We ran r2SCAN on Pd₅Si₂ (space group C2/c, monoclinic) and found that its shear modulus of elasticity is 33 GPa and its Young's modulus E is 94 GPa.
When Pr2Cu2Sn3 (space group Cmcm) is calculated with r2SCAN+rVV10, the elongation of the Wulff shape is 1.14, the flatness of the equilibrium crystal shape is 1.093, the percentage of total facet area from the dominant form in the equilibrium morphology is 31 %, the average surface energy γ_avg of the Wulff particle is 1.07 J/m², the energy of formation for a particle 5 nanometres in size is -0.417 eV per atom and the particle sphericity from the Wulff construction is 0.95.
When CaGe2O5 (space group Pbam) is calculated with HSE06, the calculated E_gap is 4.89 eV.
When AlSc₃O (space group Pm3̄m, cubic) is calculated with r2SCAN+rVV10, the volume per atom is 16.6 Å³ per atom.
We ran r2SCAN+rVV10 on Ta₅Ge₃ (space group I4/mcm, tetragonal) and found that its total magnetic moment per atom is 0.00 μB/atom.
We ran r2SCAN+rVV10 on Ba₃Tl₂O₆ (space group I4/mmm, tetragonal) and found that its total magnetic moment per atom is 0.00 μB/atom.
When AlFe₄Si₃(011̄2) surface (space group R3, rhombohedral) is calculated with r2SCAN, the γ_surf is 2.10 J/m².
We ran r2SCAN+rVV10 on SnTi₂Sc (space group Cmcm, orthorhombic) and found that its volume per atom is 20.3 Å³ per atom.
When W₂O₅ (space group P2/m, monoclinic) is calculated with r2SCAN+U, the maximum local magnetic moment is 0.66 μ_B, the J_s is 0.00 T, the absolute DOS spin polarization at E_F is 0.00 % and the min(E_non-FM) − E_FM is -11 meV per magnetic atom.
In the lab, In2CdS4 (Fd-3m) shows a bulk modulus of 78 GPa (powder, high-pressure X-ray diffraction). We ran r2SCAN+rVV10 on In₂CdS₄ (space group I4̄, tetragonal) and found that its bulk modulus B is 35 GPa.
When SnZnMgO₄ (space group Imma, orthorhombic) is calculated with r2SCAN+rVV10, the volume per atom is 11.4 Å³ per atom.
We ran TASK on Cu₉Si₂O₁₁N (space group P1, triclinic) and found that its calculated E_gap is 0.75 eV.